DFT results

CaMnO2 (C2/m); PBE; shortest distance from Mn to its first shell of neighbours: 2.272 Å; longest distance from Mn to its first shell of neighbours: 2.287 Å
BaCO3 (Pnma); PBEsol+D3; calculated smallest direct gap: 4.274 eV
HfNbIr2O8 (C2/m), ε_[001] = +1%, uniaxial; PBEsol; volume: 11 Å³ per atom
Mg2AsCl (R3m); PBE+D3(BJ); bulk modulus: 27 GPa
MoCSi (I4mm), ε_biax = +1.6% in the (001) plane; PBEsol; strain normal to the (001) plane: -0.462 %
CuGaAsBr (I212121), +1.12% shear strain between [100] and [010]; MACE-MPA-0 (machine-learned potential); energy relative to the unstrained cell: 0.202 meV/atom; shear stress: 0.233 GPa
AgCd2InS4 (Pmn2_1); HSE06@PBE; calculated band gap: 1.8 eV
diopside (CaMgSi2O6), ε_[010] = -1.5%, uniaxial; rigid-ion Morse (force field); volume: 11 Å³ per atom [experiment: unstrained CaMgSi2O6 (C2/c): volume = 10.98 Å³/atom (diffraction)]
GaN (P6_3/mmc); GFN1-xTB (tight binding); volume: 11 Å³ per atom [experiment: GaN (P63mc): volume = 11.52 Å³/atom (diffraction)]
B2 VRu (Pm-3m), ε_biax = +2% in the (001) plane, all other strains zero; LDA; density of states within about 0.2 eV of the Fermi level: 1.611 states/eV per atom; mean Fermi velocity: 2.998 10⁵ m/s; energy relative to the unstrained cell: 18.92 meV/atom; mean in-plane stress, positive in tension: 11.35 GPa
Ti5Pt5Ge3Si2 (R3m); PBEsol; mean electron effective mass: 0.53 electron masses
B4N3As (Pmm2), constrained to the B4N3P lattice; GFN1-xTB (tight binding); density of states within about 0.2 eV of the Fermi level: 0.132 states/eV per atom
NbWMo2S8 (P3m1); GFN1-xTB (tight binding); density of states within about 0.4 eV of the Fermi level: 0.236 states/eV per atom
SnSi2O6 (C222); rigid-ion Morse (force field); volume: 17 Å³ per atom
Ga5AlAs6 (C222), ε_biax = +2% in the (001) plane, all other strains zero; PBE; mean distance to the nearest neighbour: 2.524 Å; shortest distance from Al to its first shell of neighbours: 2.517 Å; longest distance from Al to its first shell of neighbours: 2.517 Å
Sn2ZrTiO6 (Pmm2), constrained to the Pb2ZrTiO6 lattice; PBEsol (remark: doubtful); hole mass (harmonic mean over directions): 0.488 m_e